Calculated properties

CoPdNi4 (space group C2/m), -3% uniaxial strain along [100]
functional: DFT (r2SCAN)
density of states within about 0.2 eV of the Fermi level: 0.969 states/eV per atom
spin polarisation near the Fermi level: -71.27 %
largest spin moment on one atom: 2.015 μB
energy relative to the unstrained cell: 4.350 meV/atom
uniaxial stress, positive in tension: -3.963 GPa

Re3Ge (space group I4/mmm)
functional: hybrid DFT (HSE06)
remark: doubtful: it includes the strain energy of another functional's geometry
formation energy: 0.4 eV per atom

trigonal CMoNbSn (space group P-3m1)
functional: MS0
formation energy: -0.2 eV per atom

tetragonal Au$_{4}$In$_{4}$Ni$_{3}$PdPt$_{4}$ (space group I4mm)
functional: hybrid DFT (HSE06)
computed band gap: 0.0 eV

monoclinic AsCo$_{4}$P$_{3}$Te$_{4}$ (space group Cm)
functional: PET-MAD-S 1.6 (machine-learned potential)
lowest optical phonon at the zone centre (negative if imaginary): 117.4 cm⁻¹

monoclinic Co$_{2}$CuO$_{4}$Pt (space group P2/c), at 2 GPa
functional: DFT (r2SCAN)
remark: doubtful: two programs disagree under PBEsol
density of states within about 0.4 eV of the Fermi level: 0.256 states/eV per atom

monoclinic Cu$_{2}$MgSSe$_{3}$Si (space group Cm)
functional: hybrid DFT (HSE06)
computed smallest direct gap: 2.245 eV
median energy of the optical transitions: 6.564 eV

H-type lanthanum disilicate, +0.75% uniaxial strain along [010]
functional: DFT (r2SCAN)
lowest optical phonon at the zone centre (negative if imaginary): 48.71 cm⁻¹
mean electronic relative permittivity: 3.446
long-wavelength refractive index (mean over directions): 1.856
experimental value: unstrained La2Si2O7 (phase not stated): refractive index 1.752 (at 589 nm, least principal value)

monoclinic Au$_{2}$GaLaO$_{4}$ (space group C2/m), on the lattice of LaAu2AlO4
functional: GW (G0W0 from r2SCAN)
computed band gap: 2.0 eV

tetragonal lanthanum arsenate (space group I4$_{1}$/amd), on the lattice of LaVO4
functional: DFT (r2SCAN)
elastic constant C33: 273.1 GPa
elastic constant C44: 40.30 GPa
Poisson's ratio (Hill average): 0.346
longitudinal speed of sound in a polycrystal: 5.603 km/s
transverse speed of sound in a polycrystal: 2.716 km/s
elastic Debye temperature: 366.9 K

tetragonal HfPd$_{4}$Pt$_{2}$Zr (space group P4/mmm)
functional: DFT (r2SCAN)
volume: 16 Å³ per atom

tetragonal yttrium orthovanadate (space group I4$_{1}$/amd), -2% biaxial strain in the (100) plane
functional: hybrid DFT (HSE06)
volume: 13 Å³ per atom
experimental value: unstrained YVO4 (I41/amd): volume 13.28 Å³/atom (diffraction)

orthorhombic AsAu$_{3}$BaGe$_{4}$Sr (space group Pmm2)
functional: DFT (r2SCAN)
density: 8.744 g/cm³
mean distance to the nearest neighbour: 2.783 Å
lattice constant a: 4.670 Å
lattice constant b: 4.686 Å
lattice constant c: 10.25 Å
mean distance from the Ge site to its first shell of neighbours: 2.654 Å

tetragonal CoPt$_{4}$Zn (space group P4/mmm)
functional: PBEsol+DMFT
largest lasting moment of a d shell in the paramagnet: 1.431 μB
largest instantaneous moment of a d shell: 1.838 μB
mass enhancement of the quasiparticles: 2.436

tetragonal Fe$_{6}$InSb (space group P4/mmm), +2.4% biaxial strain in the (001) plane
functional: DFT (LDA)
magnetic moment: 1.6 μB per atom

cubic HgIr$_{7}$ (space group Fm-3m), on the lattice of Ir7In
functional: hybrid DFT (HSE06)
remark: doubtful
density of states within about 0.2 eV of the Fermi level: 0.538 states/eV per atom